DFT results

| Formula | Space group | Case | lab value | Theory | Result |
|---|---|---|---|---|---|
| Fe₂CoPd(110) surface | #123 | slab thickness = 7.6 Å | - | EAM (force field) | surface energy σ 1.7 J/m² |
| zincblende AlN | - | - | AlN (P63mc): longitudinal speed of sound 10.4 km/s, transverse speed of sound 6.396 km/s (single crystal, average of measured single-crystal elastic constants); AlN (wurtzite, P63mc): Debye temperature 962 K (for T < 300 K) | DFT-PBEsol | longitudinal sound velocity vl (polycrystalline) 10.51 km/s; polycrystalline shear wave velocity 6.048 km/s; elastic Debye temperature θD 913.6 K |